How well do first-principles methods describe C4H3CuI2N2 (P212121)?

Volume
- measured: 16.93 Å³/atom (293 K, diffraction)
- calculated, r2SCAN+rVV10: 15.97 Å³/atom